First-principles data

tetragonal YNi4B4 (P4_2/nmc) by DFT-PBE → V/N 10 Å3/atom
tetragonal BaPd2Bi2 (P4/mmm) by AM05 (remark: doubtful: it includes the strain energy of another functional's geometry) → E_f -0.5 eV per atom
tetragonal MgGeSi2N4 (I-4), at 4 GPa by DFT-PBEsol → volume change -2.538 %
orthorhombic Al2InN3 (Cmc2_1) by MACE-MPA-0 (machine-learned potential) (remark: without LO-TO splitting) → highest-frequency Γ mode without LO–TO splitting 692 1/cm
eta′-Cu6Sn5, -3% biaxial strain in the (001) plane by DFT (LDA) → calculated energy band gap 0.0 eV; vs lab value: unstrained Cu6Sn5 (C2/c): band gap = 0 eV (metallic, no gap)
Hf2CrN3 (C2/c) by MACE-MPA-0 (machine-learned potential) → compression modulus 211 GPa
hexagonal ordered Si0.5Sn0.5 (P6_3mc) by TPSS (remark: without LO-TO splitting) → highest-frequency Γ mode without LO–TO splitting 341 1/cm
tetragonal ordered Ge0.9Si0.1 (I-4m2) by DFT-PBEsol → Debye temperature from elastic constants 350.0 K
rhombohedral ordered SnSe0.5Te0.5 (R-3m) by SevenNet-l3i5 (machine-learned potential) → V/N 30 Å3/atom
Mg14AgSb (P-6m2) by DFT-PBEsol → E_f -0.1 eV per atom
rhombohedral FeNi (R-3m) by DFT-PBE → net magnetic moment μ 1.6 Bohr magnetons per atom; vs lab value: Fe0.5Ni0.5 (alloy, Fm-3m): saturation moment per atom = 1.56 μB (single crystal, 300 K, disordered, volume magnetization)
BiAsSe2Te, ultrathin sheet, on the lattice of BiSbSe2Te by DFT-PBEsol → calculated energy band gap 0.5 eV
monoclinic In6Se7 (P2_1/m) by HSE06@PBE (remark: doubtful: the step to a band edge, which was taken from another method's bands, may not hold here) → calculated energy band gap 0.6 eV; vs lab value: band gap = 0.73 eV (300 K, microtransmittance)
hexagonal Ni4AlAs3 (P-6m2), -1% uniaxial strain along [0001] by DFT-PBEsol → lattice parameter a 3.623 Å, cell length c 9.651 Å, calculated density 7.366 g/cm³, average nearest-neighbor distance ⟨d_NN⟩ 2.382 Å, minimum distance from Ni to its nearest neighbors 2.357 Å, distance from nickel to the furthest atom in its first coordination sphere 2.467 Å
trigonal FePtNi (P3m1) by PET-OMat-S (machine-learned potential) → E_f -0.1 eV per atom
cubic BaSnO3, -1.2% biaxial strain in the (110) plane by DFT-PBE → lowest ω_opt(Γ) (< 0 if imaginary) 118.4 1/cm
orthorhombic Ta2NbSi6 (C222), -1.2% uniaxial strain along [010] by DFT (LDA) → near-Fermi-level density of states (DOS, window half-width ≈ 0.2 eV) 0.354 states/eV per atom
orthorhombic FePtNi2 (Pmma) by LAK → near-Fermi-level density of states (DOS, window half-width ≈ 0.2 eV) 0.479 states/eV per atom, spin polarization near the Fermi level -54.68 %, maximum atom-resolved spin moment 3.368 Bohr magnetons
WMoS4, sheet by DFT-PBEsol → ionization potential (IP) 5.7 eV
anatase TiO2 (I41/amd), -1.5% biaxial strain in the (001) plane by CHGNet 0.3.0+D3(BJ) (machine-learned potential) → strain energy E_s 3.888 meV per atom, mean in-plane stress σ_∥ (positive = tensile) -3.493 GPa
ScCrH2 (Pmmm), -1% uniaxial strain along [001] by MACE-MPA-0 (machine-learned potential) → strain energy E_s 0.305 meV per atom, uniaxial stress (+ tensile, − compressive) -0.929 GPa
AuGaSSe, ultrathin sheet, on the lattice of InGaSSe by DFT-PBEsol → near-Fermi-level density of states (DOS, window half-width ≈ 0.2 eV) 0.593 states/eV per atom
RhCo6Ni5 (P3m1), +1.6% uniaxial strain along [0001], other dimensions held by DFT-PBE → net magnetic moment μ 1.2 Bohr magnetons per atom
monoclinic ordered In0.75Ga0.25P (Cm), +0.5% uniaxial strain along [001] by PET-MAD-S 1.6 (machine-learned potential) → V/N 24 Å3/atom